Calculated properties

| formula | symmetry | system | theory | remark | result | expt. |
|---|---|---|---|---|---|---|
| SiSSe | Cc | - | LDA | - | mean atomic volume 22.5 Å3/atom | - |
| hexagonal Mo2ZnC (molybdenum zinc carbide) | P-6m2 | - | HSE | without LO-TO splitting | maximum zone-center phonon frequency (no LO-TO splitting) 656 cm⁻¹ | - |
| hexagonal Zr-Ni-In compound ZrNi2In | P6_3/mmc | - | GGA-PBEsol | - | mean atomic volume 15.6 Å3/atom | - |
| monoclinic BaSnS2 (barium tin sulfide) | P2_1/m | - | r²SCAN | - | lowest q = 0 optical phonon frequency ν_opt (minus sign if imaginary) 34.02 cm⁻¹ | - |
| tetragonal Ta-Mo compound Ta3Mo5 | P-4m2 | - | MS0 | doubtful: it includes the strain energy of another functional's geometry | formation energy from the elements -0.12 eV per atom | - |
| tetragonal FeP (iron phosphide) | I4_1md | - | HSE | - | density of states N(E) averaged over approximately E_F ± 0.2 eV 0.259 states/eV per atom; degree of spin polarisation around E_F -15.04 %; maximum site-projected spin moment 1.945 Bohr magnetons | FeP (Pnma): ordered moment 0.46 μB (for Fe, 4.2 K, Fe I site) |
| Ca2HfNbN4 | P2/m | - | PBEsol+DMFT | - | maximum dynamically screened moment of a d shell in the paramagnetic state 0.124 Bohr magnetons; max. d-shell μ_inst 1.544 Bohr magnetons; ratio of the quasiparticle effective mass to the band mass 1.079 | - |
| rhombohedral PtCoO2 (platinum cobalt oxide) | R-3m | - | r²SCAN | - | lattice parameter along the a axis 2.823 Å; cell length c 17.79 Å; density 11.61 g/cm^3; average distance from each atom to its closest neighbor 1.921 Å; shortest Co–X distance (X in the first shell) 1.895 Å; d_max from Co to its first coordination shell 1.895 Å | a = 2.82, c = 17.8 Å (delafossite) |
| GaAl2As2Sb | I-4m2 | - | GGA-PBEsol | - | isotropic aggregate V_S 2.845 km/s; Debye temperature from elastic wave velocities 322.5 K | - |
| orthorhombic Pb2AlTaO6 (lead aluminum tantalum oxide) | Pmm2 | - | GGA-PBEsol | doubtful | CBM effective mass 0.41 m₀ | - |
| SrCuSi | P63/mmc | - | r²SCAN | - | density of states N(E) averaged over approximately E_F ± 0.2 eV 0.642 states/eV per atom; direction-averaged Drude plasma frequency 4.851 eV; basal-plane Drude plasma energy ħω_p 5.898 eV; Drude plasma energy ħω_p along the c axis 1.014 eV; ρ × λ (directional average) 14.60 10⁻¹⁶ Ω m²; ρλ perpendicular to the c-axis 10.08 10⁻¹⁶ Ω m² | - |
| trigonal VTa4NbC6 (vanadium tantalum niobium carbide) | P3m1 | - | optB86b-vdW | - | calculated VBM–CBM gap 0.00 eV | - |
| Si7C | Pm | on the lattice of Ge7C | GFN1-xTB (tight binding) | without LO-TO splitting | maximum zone-center phonon frequency (no LO-TO splitting) 493 cm⁻¹ | - |
| tetragonal Ca-Ag-In compound CaAg2In | P4/mmm | - | HSE | - | density of states N(E) averaged over approximately E_F ± 0.2 eV 0.366 states/eV per atom; Voigt–Reuss–Hill shear modulus 20.25 GPa; modulus of elasticity (Hill average) 53.36 GPa; elastic stiffness constant C11 78.25 GPa; elastic stiffness constant C12 30.61 GPa; elastic stiffness constant C13 39.58 GPa | - |
| tetragonal AlP (aluminum phosphide) | P4_2/mnm | +1.5% uniaxial strain along [001] | evGW@r²SCAN | - | calculated minimum vertical band gap 2.635 eV | unstrained AlP (zincblende, F-43m): smallest direct gap 3.62 eV (298 K) |
| monoclinic ordered SnS0.4Te0.6 | Cm | +1% biaxial strain in the (001) plane | SevenNet-0 (machine-learned potential) | doubtful: it relaxed to a cell whose proportions differ from the given one's by over 8% | mean atomic volume 30.5 Å3/atom | - |